LuZr$_3$N$_4$ (Pm$\bar{3}$m) by r2SCAN => bulk modulus B$_0$ 245 GPa
cubic HgTe (F$\bar{4}$3m), +1% uniaxial strain along [111] by HSEsol => ΔE vs. the undeformed cell 0.527 meV atom⁻¹, uniaxial stress σ (positive in tension) 0.598 GPa
AgCu$_5$ (P4/mmm), at 10 GPa by rev-vdW-DF2 => mean atomic volume 11.9 Å³/atom
K$_3$P (P6$_3$/mmc) by HSE06 => calculated band-gap energy 0.83 eV
Ga$_3$B$_2$As$_5$ (Imm2) by LDA => calculated band-gap energy 0.58 eV
ordered Cs$_{0.5}$K$_{0.5}$NaTe (P4mm), +2.4% biaxial strain in the (110) plane, other dimensions held by r2SCAN => frequency of the lowest Γ-point optical mode (negative values denote imaginary frequencies) 46.12 1/cm
ordered Hf$_{0.5}$Ti$_{0.5}$Se$_2$ (Pmn2$_1$), on the lattice of HfTiS4 by optB88-vdW => calculated band-gap energy 0.00 eV
LiCu$_2$BiS$_4$ (I$\bar{4}$2m), +0.75% biaxial strain in the (001) plane by PET-MAD-S 1.6 (machine-learned potential) (remark: without LO-TO splitting) => highest Γ-point phonon frequency 378 1/cm
SrAuGe (P$\bar{6}$m2) by optB86b-vdW+U => density of states N(E) averaged over approximately E$_F$ ± 0.2 eV 0.420 states/eV per atom, ⟨v$_F$⟩ 6.043 10⁵ m/s
alpha-V2O5 (Pmmn), -0.5% biaxial strain in the (001) plane by r2SCAN => calculated min. direct gap 2.502 eV [expt.: unstrained V2O5 (Pmmn): smallest direct gap 2.3 eV (powder, diffuse reflectance)]
CuSiO$_3$ (Pmma), -0.5% biaxial strain in the (001) plane by r2SCAN+D3(BJ) (remark: not the ground state) => frequency of the lowest Γ-point optical mode (negative values denote imaginary frequencies) 45.89 1/cm
HfPtPd$_2$ (P4/mmm) by r2SCAN => frequency of the lowest Γ-point optical mode (negative values denote imaginary frequencies) 103.5 1/cm
MoSnO$_4$ (P2$_1$3) by PBEsol => calculated band-gap energy 2.97 eV
BiSb3 (R-3m) by HSE06 (remark: without LO-TO splitting) => highest Γ-point phonon frequency 159 1/cm
Ti$_3$RuCN$_3$ (P4mm) by HSE06 (remark: without LO-TO splitting) => highest Γ-point phonon frequency 772 1/cm
V$_4$C$_3$ (Cmmm) by PBEsol => bulk modulus B$_0$ 261 GPa
Sr$_2$Au$_3$Ga (Pmm2) by r2SCAN (remark: without LO-TO splitting) => highest Γ-point phonon frequency 190 1/cm
Zr3NbC2N2 (P-6m2) by PET-OMAD-S (machine-learned potential) => enthalpy of formation -1.32 eV per atom
MgWS$_4$ (P2/c) by r2SCANh (remark: doubtful) => calculated min. direct gap 0.553 eV
LaNi$_2$PN (Cmcm) by AM05 => calculated band-gap energy 0.00 eV
Al$_5$P$_3$O$_3$ (Pmm2) by LDA => enthalpy of formation -1.62 eV per atom
ordered In$_{0.75}$Ga$_{0.25}$Te$_{0.5}$Se$_{0.5}$ (R3m), +0.75% shear strain between [1-100] and [11-20] by HSE06+D3(BJ) => calculated min. direct gap 0.524 eV, ΔE vs. the undeformed cell 0.130 meV atom⁻¹, shear stress σ$_s$ 0.186 GPa
HfTiN$_2$S (I4mm) by AM05 => mean atomic volume 18.1 Å³/atom
ordered Mg$_{0.5}$Cd$_{0.25}$Zn$_{0.25}$S (R3m) by PBEsol+D3(BJ) => mean atomic volume 21.6 Å³/atom
zinc blende ZnTe, +1.5% shear strain between [110] and [001] by PET-OMAD-S (machine-learned potential) => ΔE vs. the undeformed cell 0.597 meV atom⁻¹, shear stress σ$_s$ 0.466 GPa
SrOs$_2$O$_6$ (P$\bar{3}$1m), +1% biaxial strain in the (0001) plane by r2SCANh => mean atomic volume 13.9 Å³/atom
BaSb$_2$O$_6$ (C2/m) by MACE-MPA-0+D3(BJ) (machine-learned potential) => Hill-averaged shear modulus G$_H$ 40.82 GPa, Young's modulus (Voigt–Reuss–Hill average) 104.1 GPa, highest Gamma-point phonon wavenumber of the calculated cell 772.0 1/cm, Poisson's ratio ν$_H$ in the Hill approximation 0.275, longitudinal sound velocity v$_l$ (polycrystalline) 4.944 km s⁻¹, aggregate shear-wave velocity V$_S$ 2.756 km s⁻¹
TiNiCuAl (F$\bar{4}$3m), at 8 GPa by SevenNet-l3i5 (machine-learned potential) => frequency of the lowest Γ-point optical mode (negative values denote imaginary frequencies) 149.8 1/cm
ordered K$_{0.4}$Li$_{0.6}$I (C2/m), +5.4% shear strain between [001] and [010] by HSE06 => ⟨d$_{NN}$⟩ 2.930 Å, distance from lithium to the closest atom in its first coordination shell 2.732 Å, longest Li–neighbour distance in the first coordination sphere 3.179 Å
LuGdO$_4$ (Cm) by HSE06 => magnetic moment 1.17 μB/atom
CsCdP (P4/nmm) by r2SCANh => calculated min. direct gap 1.232 eV
Al4Si (I4/m) by MACE-MPA-0 (machine-learned potential) => enthalpy of formation 0.08 eV per atom